Simulation summary

PBE+D3(BJ) gives B2 AgMg (biaxially strained by +3% in the (001) plane) (remark: doubtful: the k-mesh, or the interpolation on it, may be too coarse) a mean in-plane stress, positive in tension of 2.881 GPa. PET-MAD-S 1.6 (machine-learned potential) gives Li2AlZn (F-43m) (1 + 1 superlattice) a volume of 15 Å³ per atom. GGA-PBEsol gives zinc-blende CdSe (biaxially strained by +0.5% in the (001) plane) a Poisson's ratio (Hill average) of 0.361, a longitudinal speed of sound in a polycrystal of 3.551 km/s, a transverse speed of sound in a polycrystal of 1.656 km/s and an elastic Debye temperature of 182.4 K. In the lab, unstrained CdSe (P63mc) shows a Poisson's ratio of 0.37, a longitudinal speed of sound of 3.86 km/s (single crystal, 300 K, piezoelectrically active mode), a transverse speed of sound of 1.54 km/s (300 K) and a Debye temperature of 182 K. DFT-LDA gives fluorite-type F2Sr (P = 3 GPa) a volume of 15 Å³ per atom. As measured, F2Sr (Fm-3m) at ambient pressure has a volume of 15.54 Å³/atom (diffraction). GW (G0W0@PBE) predicts that wurtzite ZnO (P63mc) has a calculated band gap of 2.0 eV. When it is measured, the band gap is 3.2 eV (300 K). MACE-MPA-0 (machine-learned potential) gives CTiW (#160) (remark: doubtful: the cell is unstable against strain in DFT) a bulk modulus of 216 GPa. PET-MAD-S 1.6 (machine-learned potential) gives Al2AsP2Sb (#156) (remark: without LO-TO splitting) a highest zone-center phonon of 454 cm⁻¹. GGA-PBEsol predicts that rock-salt YAs (Fm-3m) has a volume of 24 Å³ per atom. In experiments on it, the volume is 24.21 Å³/atom (diffraction). GGA-PBEsol gives C2HfSi (#160) (remark: without LO-TO splitting) a highest zone-center phonon of 782 cm⁻¹. GGA-PBEsol predicts that beta-CN2Sr (biaxially strained by +0.8% in the (0001) plane) (remark: doubtful) has a mean lattice thermal conductivity at 300 K of 9.232 W/(m K), a lattice thermal conductivity across the c axis at 300 K of 8.874 W/(m K), a lattice thermal conductivity along the c axis at 300 K of 9.949 W/(m K) and a mean lattice thermal conductivity at 300 K with a single isotope of each element of 9.265 W/(m K). PET-OMAD-S (machine-learned potential) predicts that Cs3H4Rb (#221) has a bulk modulus of 8 GPa. GW (G0W0@PBE) predicts that YScAlN3 (P3m1) (-2% biaxial strain in the (0001) plane) has a calculated smallest direct gap of 2.180 eV. GGA-PBEsol gives zinc-blende CSi (P = 10 GPa) a hole mass (harmonic mean over directions) of 0.504 m_e, a shear modulus (Hill average) of 195.4 GPa, a Young's modulus (Hill average) of 468.4 GPa, an elastic constant C11 of 427.7 GPa and an elastic constant C12 of 174.1 GPa. As measured, CSi (3C, F-43m) at ambient pressure has a hole mass of 0.45 m_e. As measured, CSi (cubic, F-43m) at ambient pressure has a C11 of 390 GPa. As measured, CSi (β, F-43m) at ambient pressure has a shear modulus of 186 GPa and a C12 of 142 GPa (single crystal, 298 K). As measured, CSi (β, zincblende, F-43m) at ambient pressure has a Young's modulus of 390 GPa (approximate). r²SCAN predicts that Ba2BrN (#166) has a density of 5.219 g/cm³, a mean distance to the nearest neighbour of 2.964 Å, a lattice constant a of 4.137 Å, a lattice constant c of 23.73 Å and a mean distance from the Br site to its 6 nearest neighbours of 3.452 Å. GGA-PBEsol gives AsLu2O8V (#119) an electron effective mass of 2.14 electron masses. GGA-PBEsol gives KLaS2 (#166) (P = 4.5 GPa) a volume of 26 Å³ per atom. Experiment gives KLaS2 (R-3m) at ambient pressure a volume of 28.79 Å³/atom (300 K, diffraction).